- Ge2 In2 O7 (Fd-3m, no. 227): r²SCAN lattice constant a 9.755 Å, density 6.968 g/cm³, mean distance to the nearest neighbour 1.949 Å, shortest distance from In to its first shell of neighbours 2.112 Å, longest distance from In to its first shell of neighbours 2.112 Å
- W3Ge2Si4 (Cm): r²SCAN lattice constant a 8.567 Å, lattice constant b 3.250 Å, lattice constant c 9.761 Å, density 10.69 g/cm³, mean distance to the nearest neighbour 2.604 Å, β of the conventional cell 112.3 °
- Mo1 O9 W2 (Cmmm, no. 65), +1% (010) biaxial strain: PBE lattice constant a 7.534 Å, lattice constant b 12.85 Å, lattice constant c 3.868 Å, density 5.389 g/cm³, mean distance to the nearest neighbour 1.923 Å, shortest distance from W to its first shell of neighbours 1.918 Å
- Mo1 S4 Ti1 (P2/m, no. 10), +2% (001) biaxial strain: PBE+D3(BJ) lattice constant a 5.715 Å, lattice constant b 3.306 Å, lattice constant c 6.137 Å, density 4.101 g/cm³, mean distance to the nearest neighbour 2.417 Å, shortest distance from Ti to its first shell of neighbours 2.413 Å
- ordered Sn0.25Ge0.75 (P3m1, no. 156), +0.8% (0001) biaxial strain: PBEsol lattice constant a 4.187 Å, lattice constant c 6.855 Å, density 5.370 g/cm³, mean distance to the nearest neighbour 2.522 Å, shortest distance from Sn to its first shell of neighbours 2.600 Å, longest distance from Sn to its first shell of neighbours 2.654 Å
- Ba1 O6 Sn1 Sr1 Zr1 (P4/mmm, no. 123): PBEsol lattice constant a 4.134 Å, lattice constant c 16.45 Å, density 6.272 g/cm³, mean distance to the nearest neighbour 2.222 Å
- C2 Si1 V1 (P63mc, no. 186), -0.75% uniaxial deformation along [1-100]: r²SCAN lattice constant a 3.083 Å, lattice constant c 10.52 Å, density 3.933 g/cm³, mean distance to the nearest neighbour 1.900 Å, shortest distance from Si to its first shell of neighbours 1.872 Å, longest distance from Si to its first shell of neighbours 1.922 Å
- NbMn6O12 (R-3): PBE+U lattice constant a 9.203 Å, lattice constant c 8.404 Å
- Ge3 Ni2 Pd2 Si1 (Pm, no. 6), +3% (001) biaxial strain: PBEsol lattice constant a 5.666 Å, lattice constant b 3.579 Å, lattice constant c 5.725 Å, density 8.242 g/cm³, mean distance to the nearest neighbour 2.376 Å, shortest distance from Pd to its first shell of neighbours 2.447 Å
- Ge1 N1 V3 (Cmcm, no. 63), 10 GPa: r²SCAN lattice constant a 2.985 Å, lattice constant b 9.803 Å, lattice constant c 7.667 Å, density 7.089 g/cm³, mean distance to the nearest neighbour 2.076 Å, shortest distance from Ge to its first shell of neighbours 2.502 Å
- MnFe2Pd3Ni6 (Pmm2), +1.6% biaxial strain in the (001) plane: PBEsol lattice constant a 3.667 Å, lattice constant b 3.684 Å, lattice constant c 10.71 Å, density 9.621 g/cm³, mean distance to the nearest neighbour 2.544 Å, shortest distance from Mn to its first shell of neighbours 2.579 Å
- Rb2CoZnF6 (P4/mmm): PBE+U lattice constant a 4.189 Å, lattice constant c 8.371 Å
- Al1 In2 N3 (Imm2, no. 44), -2.4% uniaxial deformation along [001]: PBEsol lattice constant a 3.391 Å, lattice constant b 10.25 Å, lattice constant c 4.672 Å, density 6.106 g/cm³, mean distance to the nearest neighbour 1.979 Å, shortest distance from Al to its first shell of neighbours 1.884 Å
- Al5AsSb4 (R3m), -2% biaxial strain in the (0001) plane: PBEsol lattice constant a 4.209 Å, lattice constant c 53.22 Å, density 4.251 g/cm³, mean distance to the nearest neighbour 2.580 Å, shortest distance from Al to its first shell of neighbours 2.467 Å, longest distance from Al to its first shell of neighbours 2.665 Å
- Hf1 Se2 Te2 Zr1 (P2/m, no. 10), -1.2% uniaxial deformation along [001]: r²SCAN+D3(BJ) lattice constant a 6.595 Å, lattice constant b 3.883 Å, lattice constant c 6.610 Å, density 6.710 g/cm³, mean distance to the nearest neighbour 2.739 Å, shortest distance from Te to its first shell of neighbours 2.876 Å
- Mo1 Re1 S4, two-dimensional crystal, uniaxial strain ε_yy = +0.5%, y in-plane and ⊥ shortest lattice vector: PBE lattice constant a 3.140 Å, lattice constant b 5.591 Å, mean distance to the nearest neighbour 2.398 Å, height between the outermost atoms 3.260 Å, shortest distance from S to its first shell of neighbours 2.384 Å, longest distance from S to its first shell of neighbours 2.470 Å
- Co1 Fe5 Ni4 (P2/m, no. 10), +0.5% (001) biaxial strain: PBEsol lattice constant a 4.335 Å, lattice constant b 2.473 Å, lattice constant c 10.21 Å, density 8.793 g/cm³, mean distance to the nearest neighbour 2.467 Å, shortest distance from Ni to its first shell of neighbours 2.466 Å
- ordered Mg0.5Zn0.5O (Pm, no. 6): PBE lattice constant a 5.232 Å, lattice constant b 3.302 Å, lattice constant c 11.37 Å, density 4.114 g/cm³, mean distance to the nearest neighbour 1.991 Å, β of the conventional cell 90.00 °
- In1 O6 Sc3 (Cm, no. 8): PBE lattice constant a 12.00 Å, lattice constant b 3.207 Å, lattice constant c 6.842 Å, density 4.550 g/cm³, mean distance to the nearest neighbour 2.055 Å, β of the conventional cell 106.5 °
- Al1 As1 Ga2 In1 P3 (Pm, no. 6): PBEsol lattice constant a 6.874 Å, lattice constant b 3.964 Å, lattice constant c 6.886 Å, density 4.223 g/cm³, mean distance to the nearest neighbour 2.392 Å
- As1 Be2 K2 Sb1 (P-6m2, no. 187): PBEsol lattice constant a 4.044 Å, lattice constant c 10.49 Å, density 3.272 g/cm³, mean distance to the nearest neighbour 2.708 Å
- Fe3 Ge2 O7 Tl3 (P-1, no. 2): PBE+U lattice constant a 7.702 Å, lattice constant b 10.14 Å, lattice constant c 10.15 Å
- K1 S2 Y1 (R-3m, no. 166): r²SCAN lattice constant a 4.042 Å, lattice constant c 21.95 Å, density 3.082 g/cm³, mean distance to the nearest neighbour 2.871 Å, shortest distance from K to its first shell of neighbours 3.190 Å, longest distance from K to its first shell of neighbours 3.190 Å; vs experiment: a = 4.022 Å (X-ray diffraction)
- C2 Hf1 Si1 (P3m1, no. 156), -1% uniaxial deformation along [0001]: PBEsol lattice constant a 3.366 Å, lattice constant c 5.265 Å, density 7.413 g/cm³, mean distance to the nearest neighbour 1.942 Å, shortest distance from Hf to its first shell of neighbours 2.068 Å, longest distance from Hf to its first shell of neighbours 2.219 Å
- AsSbSTe2, sheet: PBE lattice constant a 4.057 Å, mean distance to the nearest neighbour 2.864 Å, height between the outermost atoms 6.670 Å, shortest distance from Sb to its first shell of neighbours 2.902 Å, longest distance from Sb to its first shell of neighbours 2.965 Å
- Cu2 Sn2 Th1 (P4/nmm, no. 129), -1% (001) biaxial strain: r²SCAN lattice constant a 4.396 Å, lattice constant c 10.66 Å, density 9.614 g/cm³, mean distance to the nearest neighbour 2.711 Å, shortest distance from Th to its first shell of neighbours 3.332 Å, longest distance from Th to its first shell of neighbours 3.529 Å
- Mn1 Ni7 O12 (Im-3, no. 204): PBE+U lattice constant a 7.261 Å
- Al1 Ga1 In2 O6 (R3, no. 146), -1.5% uniaxial deformation along [11-20]: PBEsol lattice constant a 5.214 Å, lattice constant c 13.64 Å, density 6.621 g/cm³, mean distance to the nearest neighbour 1.950 Å, shortest distance from O to its first shell of neighbours 1.879 Å, longest distance from O to its first shell of neighbours 2.284 Å
- Co3 Ge1 Ta2 (P63/mmc, no. 194): PBE lattice constant a 4.889 Å, lattice constant c 7.638 Å
- Ta2Se8I (I422): PBE lattice constant a 9.769 Å, lattice constant c 12.97 Å, density 6.012 g/cm³, mean distance to the nearest neighbour 2.544 Å, shortest distance from I to its first shell of neighbours 3.317 Å, longest distance from I to its first shell of neighbours 3.317 Å; vs experiment: a = 9.531, c = 12.824 Å (tetragonal, X-ray diffraction)
- As1 Ga1 In1 N1 (R3m, no. 160), +2% (11-20) biaxial strain: PBEsol lattice constant a 3.638 Å, lattice constant c 20.24 Å, density 6.014 g/cm³, mean distance to the nearest neighbour 2.238 Å, shortest distance from N to its first shell of neighbours 2.102 Å, longest distance from N to its first shell of neighbours 2.184 Å
- Al3 Ga2 In1 N6 (P3m1, no. 156): PBEsol lattice constant a 3.199 Å, lattice constant c 15.64 Å, density 5.022 g/cm³, mean distance to the nearest neighbour 1.926 Å, shortest distance from N to its first shell of neighbours 1.873 Å, longest distance from N to its first shell of neighbours 2.175 Å